formula & symmetry & case & expt. & functional & remark & result \\
\hline
orthorhombic zinc silicon phosphide (ZnSiP$_2$) & Pna2$_1$ & - & - & DFT-r2SCAN & - & volume 18.9 Å³/atom \\
monoclinic C$_{10}$H$_{10}$Cl$_4$N$_2$Pt & C2/m & under 1.5 GPa pressure & C10H10Cl4N2Pt (C2/m) at ambient pressure: volume 11.74 Å³/atom (173 K, diffraction) & rVV10 & - & volume 10.9 Å³/atom \\
Hf3Si & Pmmn & - & - & rSCAN & - & density of states within about 0.2 eV of the Fermi level 0.512 states/eV per atom \\
LuAlTa2N4O2 & Fmm2 & - & - & mBEEF & - & median energy of the optical transitions 4.932 eV \\
hexagonal Co$_3$Fe & P6$_3$/mmc & - & - & DFT-PBEsol & - & net moment 1.78 μB/atom \\
trigonal In$_3$Ag$_2$Co$_2$Sb$_3$ & P3m1 & - & - & SCAN & doubtful: it includes the strain energy of another functional's geometry & energy of formation 0.02 eV/atom \\
gamma-manganese sulfide & P6$_3$mc & - & - & PBEsol+DMFT & not the ground state & largest lasting moment of a d shell in the paramagnet 4.457 μB; largest instantaneous moment of a d shell 4.506 μB \\
AsSe & P21/c & -1% uniaxial strain along [010] & unstrained AsSe (P21/c): volume 26.63 Å³/atom (diffraction) & r²SCAN+D3(BJ) & - & volume 26.7 Å³/atom \\
orthorhombic yttrium orthosilicate (Y$_2$SiO$_5$) & Pnma & - & Y2SiO5 (C2/c): volume 13.32 Å³/atom (diffraction) & DFT-r2SCAN & - & volume 14.9 Å³/atom \\
Hf5Pt3 & P-4m2 & - & - & PET-MAD-S 1.6 (machine-learned potential) & - & elastic constant C44 20.60 GPa; Poisson's ratio (Hill average) 0.374; longitudinal speed of sound in a polycrystal 3.550 km/s; transverse speed of sound in a polycrystal 1.593 km/s; elastic Debye temperature 202.3 K \\
hexagonal strontium nickelate (SrNiO$_3$) & P6$_3$mc & -2.25% equibiaxial strain in (11$\bar{2}$0) & - & DFT-HSE06 & - & lattice constant a 5.327 Å; lattice constant c 4.670 Å; density 5.534 g/cm³; mean distance to the nearest neighbour 2.003 Å; shortest distance from O to its first shell of neighbours 1.838 Å; longest distance from O to its first shell of neighbours 1.847 Å \\
rhombohedral BaCoC$_2$O$_6$ & R$\bar{3}$m & spin-polarized, FM & - & r²SCAN+rVV10 & - & net moment 0.30 μB/atom \\